Simulation summary

## Al₄PN₃ (P-43m)
MACE-MPA-0 (machine-learned potential) results
bulk elastic modulus: 153 GPa

## AgAl (R-3m)
DFT (PBE) results
atomic volume: 17.0 A^3/atom
measured: volume 17.18 Å³/atom (diffraction)

## NbN (Fm-3m)
PET-OMat-S (machine-learned potential) results
atomic volume: 11.1 A^3/atom
measured: volume 10.47 Å³/atom (diffraction)

## ordered YAlGe₀.₇₅Si₀.₂₅ (Amm2), biaxial ε_∥ = +3%, (001) plane
DFT (PBEsol) results
electronic DOS in a window of about ±0.4 eV centered on the Fermi energy: 0.324 states/eV per atom
strain energy E_s: 18.34 meV atom⁻¹
average of the two in-plane principal stresses (tension taken as positive): 4.834 GPa

## Zn₄Pd₃Ag (R-3m)
DFT (PBEsol) results
atomic volume: 14.4 A^3/atom

## Co₂Ir (C2/c), biaxial ε_∥ = -2.25%, (001) plane
MACE-MPA-0 (machine-learned potential) results
strain energy E_s: 20.88 meV atom⁻¹
average of the two in-plane principal stresses (tension taken as positive): -12.97 GPa

## Ta₅ZrC₆ (P-3m1)
PET-OMat-S (machine-learned potential) results
ΔH_f: -0.70 eV/atom

## LiMn5F12 (Cmmm)
r2SCAN meta-GGA results
maximum site-projected spin moment: 4.590 Bohr magnetons